baddeleyite-type TiO₂ was studied in r²SCAN, where its volume equals 9.7 Å³ per atom. In experiments on it, the volume is 8.68 Å³/atom (diffraction).
A substitutional gold impurity at the copper site (AuCu) (site 3 of 5) in RuCo₄Cu₉ (space group P-6m2) (3.7% Au-doped) was studied in GGA-PBEsol, where its lattice constant a equals 2.514 Å, its lattice constant c equals 29.35 Å, its mean distance from the doped site to its 12 nearest neighbours equals 2.606 Å and its change in volume per atom equals 1.454 %.
A neutral mercury vacancy defect (VHg) (site 1 of 2) in MgHgSe₂ (space group P1) (relative to the pure elements, supercell of 32 atoms) was studied in GGA-PBEsol, where its formation energy equals 1.49 eV.
Within MS0, Sn substituting for Sb in In4As3Sb (space group P1) (1 in 4) is found to have a computed gap between filled and empty levels of 0.000 eV.
A (101) slab of RuPt₅ (space group P4/mmm) (8.0 Å slab) was studied in HSE12, where its work function equals 5.38 eV.
A (010) slab of Ti₃Pt₂PdZn₂Al (space group Amm2) (6.4 Å slab) was studied in HSE, where its density of states within about 0.2 eV of the Fermi level equals 0.682 states/eV per atom.
NaLiTiF₆ (space group P312) was studied in GGA-PBEsol, where its mean electronic relative permittivity equals 2.403, its long-wavelength refractive index (mean over directions) equals 1.550 and its birefringence (extraordinary less ordinary index) equals 0.020.
Within GGA-PBEsol, a (110) slab of CoNiCuAl₃ (space group P4mm) (8.1 Å slab) is found to have a density of states within about 0.2 eV of the Fermi level of 0.457 states/eV per atom, a spin polarisation near the Fermi level of -8.75 % and a largest spin moment on one atom of 0.254 μB.
Within HSE, a substitutional tellurium impurity at the antimony site (TeSb) in Ga₂Al₂P₃Sb (space group Pm) (1-in-4 replacement) (remark: doubtful: it includes the strain energy of another functional's geometry) is found to have a substitution energy of 0.57 eV.
The neutral lithium interstitial (Liᵢ) in Sc₃Cd₂InO₈ (space group Cm) (relative to the pure elements, supercell of 28 atoms) was studied in SevenNet-l3i5 (machine-learned potential), where its formation energy equals -0.54 eV.
A (010) slab of In₂B₂As₃Sb (space group Cm) (9.3 Å slab) was studied in EV93, where its electron affinity equals 3.88 eV.
Within r2SCAN+rVV10, neutral antisite selenium on the tellurium sublattice (SeTe) (next to 3 W) in W₃MoSe₅Te₃ (space group P1) (24-site supercell) is found to have a mean outward shift of the defect site's first shell of neighbours of -0.043 Å and a largest shift of a host atom of 0.057 Å.
Within r²SCAN, Ta₂Pb₂Se₃S (space group Cm) is found to have a density of states within about 0.4 eV of the Fermi level of 0.350 states/eV per atom and an energy of mixing from TaPbSe2 and TaPbS2 in the P63/mmc structure of 1.839 meV/atom.
Within GGA-PBEsol, a substitutional bismuth impurity at the tin site (BiSn) in Sr₂SnO₄ (space group P4₂/ncm) (1-in-4 replacement) is found to have a substitution energy of 2.94 eV.
Within GGA-PBEsol, a neutral copper vacancy defect (VCu) in ScCu₄ZnAl₂ (space group P4/mmm) (32-site supercell) is found to have a density of states within about 0.4 eV of the Fermi level of 0.378 states/eV per atom.
Within GGA-PBEsol, Mg4IrPtIn2 (space group P-6m2) is found to have a volume of 19.2 Å³ per atom.
ilmenite-type MgGeO₃ was studied in HISS, where its computed widest gap near the Fermi level equals 7.430 eV and its computed gap between filled and empty levels equals 7.430 eV. In the lab, MgGeO3 (Pbca) shows an optical gap of 5.68 eV (polycrystal, 295 K, diffuse reflectance).
A substitutional manganese impurity at the niobium site (MnNb) in Zr₂Nb₃Fe (space group R-3m) (1-in-12 replacement) was studied in GGA-PBEsol (remark: doubtful), where its net spin moment of the cell equals 0.821 μB and its largest spin moment on one atom equals 1.092 μB.
Within GGA-PBEsol, a (110) slab of Ta₂Mo₃ (space group P4/mmm) (9.0 Å slab) (remark: doubtful) is found to have a density of states within about 0.2 eV of the Fermi level of 0.715 states/eV per atom.
A (0001) slab of IrPt₃Sb₈ (space group R-3) (7.5 Å slab) was studied in HSE, where its computed band gap equals 0.00 eV.
A neutral barium vacancy defect (VBa) in Ba₂AgAuAs₂ (space group P-6m2) (relative to the pure elements, supercell of 24 atoms) was studied in DFT-LDA (remark: doubtful: it includes the strain energy of another functional's geometry), where its formation energy equals 4.47 eV.
Zr6BiSb (space group Pm-3) was studied in DFT-LDA, where its density of states within about 0.4 eV of the Fermi level equals 1.360 states/eV per atom.
NbTeI₃ (space group P2/c) was studied in r2SCAN+D3(BJ) (remark: doubtful), where its electron effective mass equals 1.02 electron masses.
A (101) slab of Li₄IrO₄ (space group I4/m) (9.8 Å slab) was studied in r²SCAN (remark: not the ground state; doubtful: two programs disagree under PBEsol), where its largest spin moment on one atom equals 1.469 μB.
A (010) slab of Al₃PAs₂ (space group Cmc2₁) (10.3 Å slab) was studied in DFT-LDA, where its electron affinity equals 3.90 eV.
Within DFT-LDA, a neutral oxygen vacancy defect (VO) (site 1 of 2) in SrYO (space group P-1) (36-site supercell) is found to have a density of states within about 0.4 eV of the Fermi level of 0.806 states/eV per atom.
The (10-11) surface of α-Ti (space group P63/mmc) (19.8 Å film) was studied in HISS, where its computed band gap equals 0.00 eV. As measured, bulk Ti (P63/mmc) has a band gap of 0 eV (a metal, no gap).
Within GGA-PBEsol, SrCa₅SSe₃Te₂ (space group Cm) is found to have a volume of 27.6 Å³ per atom.
A (11-20) slab of Rb₂YScS₄ (space group P-3m1) (3.9 Å slab) was studied in r²SCAN, where its electron affinity equals 2.14 eV.
Within GFN1-xTB (tight binding), a neutral Li interstitial in NbSi4C5 (space group P3m1) (70-atom cell) is found to have a density of states within about 0.4 eV of the Fermi level of 0.328 states/eV per atom.
A neutral barium interstitial (Baᵢ) in Ba₂BiNbO₆ (space group R3) (30-site supercell) was studied in r²SCAN, where its largest shift of a host atom equals 1.133 Å.
The (010) surface of La6GeTe3S2 (space group C2/m) (6.4 Å film) was studied in DFT-LDA, where its work function equals 2.90 eV.